Simulation summary

trirutile MgTa2O6, -3% uniaxial strain along [110] by HSE06+BSE → lowest direct exciton binding energy 0.470 eV, 589 nm refractive index with excitonic contributions included 2.323 [measured: unstrained MgTa2O6 (P42/mnm): refractive index 2.18 (along c, direct focusing in a polarizing microscope)]
CdPb3SSe3 in Amm2, #38, Pm order by HSE06 → median optical transition energy E_med 3.398 eV
SnGe3O8 in C2/m by LDA → formation energy -1.9 eV atom⁻¹
zincblende HgSe, +2.4% shear strain between [110] and [001] by r2SCAN → average distance from each atom to its closest neighbor 2.681 Å, shortest Hg nearest-neighbour distance 2.681 Å, maximum distance from Hg to its first-shell neighbors 2.682 Å
W2AlInSe8 in Cm by optB88-vdW → power reflection coefficient at 589 nm 40.04 %, refractive index at 589 nm 2.849, extinction coefficient at 589 nm 2.047, refractive index at 193 nm 1.707, extinction coefficient at 193 nm 2.048
InGa3AsSb3 in Amm2 by Hartree-Fock (remark: doubtful) → median optical transition energy E_med 9.527 eV
NiPtIn3 in P2/m, #10 by PET-OMat-S (machine-learned potential) → compression modulus 97 GPa
TiV3Pb2Ge2 in P3m1, #156 by r2SCAN+rVV10 → theoretical band gap 0.0 eV
Ba2TiSnO6 in P4/mmm, #123, P4/mmm order with 33% unlike pairs by r2SCAN → mean atomic volume 13 Å³/atom
Ba2CdAs2 in Ibam by HSE06 → maximum distance from Cd to its first-shell neighbors 2.763 Å
RbNbO3 in R3m, #160 by MACE-MPA-0 (machine-learned potential) → mean atomic volume 14 Å³/atom [measured: RbNbO3 (P-1): volume 17.24 Å³/atom (diffraction)]
Cs3KRb2O6 in Imm2, #44, +1.2% biaxial strain in the (001) plane by PBEsol → hole eff. mass (directional harmonic avg.) 2.018 m_0, elastic strain energy 0.834 meV atom⁻¹, mean in-plane stress σ∥ (positive = tensile) 0.618 GPa